Computed values

Measurements on CsIO3 (R3m) find a = 6.605, c = 8.087 Å (296 K, diffraction). Measurements on CsIO3 (phase not stated) find a density of 4.85 g/cm³ (298 K). rhombohedral cesium iodate [R3m] was studied in r2SCAN meta-GGA, where its unit-cell edge length a equals 6.619 Å, its c-axis lattice parameter equals 8.088 Å and its density equals 4.996 g cm⁻³.
Within r2SCAN meta-GGA, orthorhombic In2B2As3Sb [Fmm2] (at a pressure of 0.5 GPa) is found to have a unit-cell edge length a of 7.615 Å, a unit cell dimension b of 7.706 Å, a c-axis lattice parameter of 11.73 Å, a density of 5.767 g cm⁻³, a mean nearest-neighbour distance of 2.298 Å and a minimum first-shell coordination distance d_min of B of 2.140 Å.
Within r2SCAN meta-GGA, CdCuTiSe4 [I-4] is found to have a unit-cell edge length a of 5.625 Å, a c-axis lattice parameter of 11.55 Å, a density of 4.904 g cm⁻³ and a mean nearest-neighbour distance of 2.436 Å.
Within r2SCAN meta-GGA, InGa2BSb4 [R3m] is found to have a unit-cell edge length a of 4.258 Å, a c-axis lattice parameter of 42.27 Å, a density of 5.645 g cm⁻³, a mean nearest-neighbour distance of 2.545 Å, a minimum first-shell coordination distance d_min of In of 2.734 Å and a maximum distance from In to its first-shell neighbors of 2.809 Å.
Measurements on unstrained Gd2O2S (P-3m1) find a density of 7.3 g/cm³ (Tb-activated phosphor). Measurements on unstrained Gd2O2S (hexagonal La2O3 type, P-3m1) find a = 3.851, c = 6.667 Å. Within DFT (PBEsol), hexagonal Gd2O2S [P-3m1] (+1.5% biaxial strain in the (11-20) plane) is found to have a unit-cell edge length a of 3.852 Å, a c-axis lattice parameter of 6.695 Å, a density of 7.410 g cm⁻³, a mean nearest-neighbour distance of 2.405 Å, a minimum first-shell coordination distance d_min of Gd of 2.283 Å and a maximum distance from Gd to its first-shell neighbors of 2.324 Å.
In experiments on unstrained CdSnAs2 (chalcopyrite, I-42d), a = 6.099, c = 11.926 Å (powder XRD) and the density is 5.72 g/cm³. Within r2SCAN meta-GGA, chalcopyrite CdSnAs2 [I-42d] (-1.5% biaxial strain in the (001) plane) is found to have a unit-cell edge length a of 6.053 Å, a c-axis lattice parameter of 12.24 Å, a density of 5.642 g cm⁻³, a mean nearest-neighbour distance of 2.625 Å, a minimum first-shell coordination distance d_min of Cd of 2.643 Å and a maximum distance from Cd to its first-shell neighbors of 2.643 Å.
monoclinic GaAl6NAs6 [Cm] ([100] axis strained uniaxially by -2.4%) was studied in r2SCAN meta-GGA, where its unit-cell edge length a equals 16.32 Å, its unit cell dimension b equals 3.923 Å, its c-axis lattice parameter equals 9.502 Å, its density equals 4.049 g cm⁻³, its mean nearest-neighbour distance equals 2.293 Å and its minimum first-shell coordination distance d_min of N equals 1.914 Å.
Within r2SCAN meta-GGA, trigonal AuPbBi [P3m1] (-1% isotropic strain within the (0001) plane) is found to have a unit-cell edge length a of 4.436 Å, a c-axis lattice parameter of 5.149 Å, a density of 11.60 g cm⁻³, a mean nearest-neighbour distance of 2.856 Å, a minimum first-shell coordination distance d_min of Au of 2.826 Å and a maximum distance from Au to its first-shell neighbors of 2.915 Å.
Within HSE06 hybrid DFT, monoclinic CuBSSe [Cc] (at a pressure of 12 GPa) is found to have a unit-cell edge length a of 7.115 Å, a unit cell dimension b of 7.112 Å, a c-axis lattice parameter of 5.638 Å, a density of 5.452 g cm⁻³, a mean nearest-neighbour distance of 1.999 Å and a minimum first-shell coordination distance d_min of Se of 2.020 Å.
Within r2SCAN+D3(BJ), monoclinic TiPtSe4 [P2/m] (at a pressure of 1.5 GPa) is found to have a unit-cell edge length a of 5.740 Å, a unit cell dimension b of 3.629 Å, a c-axis lattice parameter of 6.068 Å, a density of 7.343 g cm⁻³, a mean nearest-neighbour distance of 2.524 Å and a ⟨d⟩ from the Se site to its 3 NNs of 2.535 Å.
Within r2SCAN meta-GGA, tetragonal Ta4Pd [I4/m] (at a pressure of 2.5 GPa) is found to have a unit-cell edge length a of 7.150 Å, a c-axis lattice parameter of 3.369 Å, a density of 16.01 g cm⁻³, a mean nearest-neighbour distance of 2.805 Å, a minimum first-shell coordination distance d_min of Ta of 2.797 Å and a maximum distance from Ta to its first-shell neighbors of 3.369 Å.
triclinic Sc4CSeS2 [P-1] (-2.4% isotropic strain within the (001) plane) was studied in r2SCAN meta-GGA, where its unit-cell edge length a equals 7.008 Å, its unit cell dimension b equals 7.091 Å, its c-axis lattice parameter equals 7.346 Å, its density equals 4.193 g cm⁻³, its mean nearest-neighbour distance equals 2.435 Å and its minimum first-shell coordination distance d_min of C equals 2.296 Å.
Mg2HfBiO6 [R3] (-1.2% biaxial strain in the (0001) plane) was studied in r2SCAN meta-GGA, where its unit-cell edge length a equals 5.300 Å, its c-axis lattice parameter equals 14.50 Å, its density equals 7.517 g cm⁻³, its mean nearest-neighbour distance equals 2.043 Å, its minimum first-shell coordination distance d_min of Bi equals 2.188 Å and its maximum distance from Bi to its first-shell neighbors equals 2.314 Å.
Within HSE06 hybrid DFT, trigonal MgCdZn4O6 [P3] is found to have a unit-cell edge length a of 5.754 Å, a c-axis lattice parameter of 5.291 Å, a density of 5.411 g cm⁻³, a mean nearest-neighbour distance of 1.989 Å, a minimum first-shell coordination distance d_min of O of 1.943 Å and a maximum distance from O to its first-shell neighbors of 2.240 Å.
Within r2SCAN meta-GGA, monoclinic MoWCoNi2Si4 [C2] (at a pressure of 8 GPa) is found to have a unit-cell edge length a of 6.604 Å, a unit cell dimension b of 12.02 Å, a c-axis lattice parameter of 6.608 Å, a density of 7.843 g cm⁻³, a mean nearest-neighbour distance of 2.300 Å and a minimum first-shell coordination distance d_min of Co of 2.251 Å.
orthorhombic BaSr2Ag4 [Immm] was studied in r2SCAN meta-GGA, where its unit-cell edge length a equals 4.409 Å, its unit cell dimension b equals 4.768 Å, its c-axis lattice parameter equals 20.58 Å, its density equals 5.710 g cm⁻³ and its mean nearest-neighbour distance equals 3.056 Å.
When unstrained Sr2MoO4 (K2NiF4 type, tetragonal, I4/mmm) is measured, a = 3.917, c = 12.859 Å (powder X-ray diffraction). Within r2SCAN meta-GGA, layered perovskite Sr2MoO4 [I4/mmm] ([001] axis strained uniaxially by +1%) is found to have a unit-cell edge length a of 3.890 Å, a c-axis lattice parameter of 13.09 Å, a density of 5.619 g cm⁻³, a mean nearest-neighbour distance of 2.145 Å, a minimum first-shell coordination distance d_min of Mo of 1.945 Å and a maximum distance from Mo to its first-shell neighbors of 2.129 Å.
tetragonal Cd5SeTe4 [I-4m2] was studied in r2SCAN meta-GGA, where its unit-cell edge length a equals 4.587 Å, its c-axis lattice parameter equals 32.23 Å, its density equals 5.638 g cm⁻³ and its mean nearest-neighbour distance equals 2.791 Å.
rhombohedral AuVTe2 [R-3m] (at a pressure of 15 GPa) was studied in r2SCAN meta-GGA, where its unit-cell edge length a equals 3.336 Å, its c-axis lattice parameter equals 25.37 Å, its density equals 10.25 g cm⁻³, its mean nearest-neighbour distance equals 2.545 Å and its ⟨d⟩ from the Te site to its 4 NNs equals 2.556 Å.
In experiments on unstrained NbAs (I41md), a = 3.45, c = 11.671 Å (single crystal, 295 K, single-crystal X-ray diffraction). In experiments on unstrained NbAs (tetragonal, I41md), the density is 7.93 g/cm³. tetragonal niobium arsenide [I4_1md] ([110] axis strained uniaxially by -2.25%) was studied in r2SCAN meta-GGA, where its unit-cell edge length a equals 3.415 Å, its c-axis lattice parameter equals 11.94 Å, its density equals 8.009 g cm⁻³, its mean nearest-neighbour distance equals 2.589 Å, its minimum first-shell coordination distance d_min of As equals 2.589 Å and its maximum distance from As to its first-shell neighbors equals 2.637 Å.
Within r2SCAN meta-GGA, orthorhombic Ta3Nb2Fe [Cmmm] (ferromagnetic order) is found to have a unit-cell edge length a of 4.548 Å, a unit cell dimension b of 13.68 Å, a c-axis lattice parameter of 3.256 Å, a density of 12.86 g cm⁻³ and a mean nearest-neighbour distance of 2.753 Å.
Measurements on MnB (Cmcm) find a = 3.01, b = 7.639, c = 2.942 Å (single crystal, single-crystal X-ray diffraction, on the paper's own axes). Measurements on MnB (orthorhombic, Pnma) find a density of 6.45 g/cm³ (298 K). Within DFT (PBEsol), MnB [Cmcm] is found to have a unit-cell edge length a of 2.913 Å, a unit cell dimension b of 7.531 Å, a c-axis lattice parameter of 2.936 Å, a density of 6.781 g cm⁻³, a mean nearest-neighbour distance of 1.970 Å and a minimum first-shell coordination distance d_min of Mn of 2.140 Å.
hexagonal AlB5N4P2 [P-6m2] was studied in r2SCAN+rVV10, where its unit-cell edge length a equals 2.863 Å, its c-axis lattice parameter equals 20.26 Å, its density equals 2.297 g cm⁻³ and its mean nearest-neighbour distance equals 1.674 Å.
Within r2SCAN meta-GGA, LaBiS [P4/nmm] (-0.8% biaxial strain in the (001) plane) is found to have a unit-cell edge length a of 4.263 Å, a c-axis lattice parameter of 9.175 Å, a density of 7.567 g cm⁻³, a mean nearest-neighbour distance of 2.928 Å, a minimum first-shell coordination distance d_min of Bi of 3.014 Å and a maximum distance from Bi to its first-shell neighbors of 3.014 Å.
Within r2SCAN meta-GGA, tetragonal Sc5In4Ge [P4/mmm] (-3% isotropic strain within the (110) plane) is found to have a unit-cell edge length a of 3.200 Å, a c-axis lattice parameter of 20.39 Å, a density of 6.028 g cm⁻³, a mean nearest-neighbour distance of 2.973 Å, a minimum first-shell coordination distance d_min of Ge of 2.823 Å and a maximum distance from Ge to its first-shell neighbors of 3.200 Å.
Measurements on RbCdCO3F (P-6m2) find a = 5.21 Å (hexagonal KCaCO3F-type, 300 K, powder XRD). Within r2SCAN meta-GGA, RbCdCO3F [P-6m2] is found to have a unit-cell edge length a of 5.095 Å, a c-axis lattice parameter of 4.571 Å, a density of 4.474 g cm⁻³ and a mean nearest-neighbour distance of 1.792 Å.
rhombohedral SnSi7C3Ge5 [R3m] was studied in r2SCAN meta-GGA, where its unit-cell edge length a equals 3.677 Å, its c-axis lattice parameter equals 72.75 Å, its density equals 4.178 g cm⁻³ and its mean nearest-neighbour distance equals 2.138 Å.
Measurements on unstrained Tl2MnSnTe4 (I-42m) find a = 8.45, c = 7.108 Å (175 K, diffraction). Tl2MnSnTe4 [I-42m] (-2% biaxial strain in the (001) plane) was studied in r2SCAN meta-GGA, where its unit-cell edge length a equals 8.472 Å, its c-axis lattice parameter equals 7.210 Å, its density equals 7.013 g cm⁻³, its mean nearest-neighbour distance equals 2.986 Å, its minimum first-shell coordination distance d_min of Mn equals 2.782 Å and its maximum distance from Mn to its first-shell neighbors equals 2.782 Å.
Ba2BiBr [R-3m] (-3% biaxial strain in the (0001) plane) was studied in HSE06 hybrid DFT, where its unit-cell edge length a equals 4.914 Å, its c-axis lattice parameter equals 24.46 Å, its density equals 5.487 g cm⁻³, its mean nearest-neighbour distance equals 3.455 Å, its minimum first-shell coordination distance d_min of Ba equals 3.415 Å and its maximum distance from Ba to its first-shell neighbors equals 3.577 Å.
V2Ta3Nb2C7 [R3m] was studied in r2SCAN meta-GGA, where its unit-cell edge length a equals 3.117 Å, its c-axis lattice parameter equals 52.86 Å, its density equals 10.24 g cm⁻³, its mean nearest-neighbour distance equals 2.180 Å, its minimum first-shell coordination distance d_min of V equals 2.122 Å and its maximum distance from V to its first-shell neighbors equals 2.165 Å.
Within HSE06 hybrid DFT, ZrSnS4 [P-4m2] (-1% uniaxial strain along [001]) is found to have a unit-cell edge length a of 7.380 Å, a c-axis lattice parameter of 10.39 Å, a density of 3.969 g cm⁻³, a mean nearest-neighbour distance of 2.551 Å, a minimum first-shell coordination distance d_min of S of 2.540 Å and a maximum distance from S to its first-shell neighbors of 2.613 Å.
Measurements on C13H16Ru (P-1) find a = 7.669, b = 8.274, c = 8.549 Å (single crystal, 100 K, single-crystal X-ray diffraction, on the paper's own axes). triclinic C13H16Ru [P-1] (at a pressure of 4 GPa) was studied in r2SCAN+D3(BJ), where its unit-cell edge length a equals 7.213 Å, its unit cell dimension b equals 7.775 Å, its c-axis lattice parameter equals 8.039 Å, its density equals 2.152 g cm⁻³, its mean nearest-neighbour distance equals 1.128 Å and its minimum first-shell coordination distance d_min of Ru equals 2.103 Å.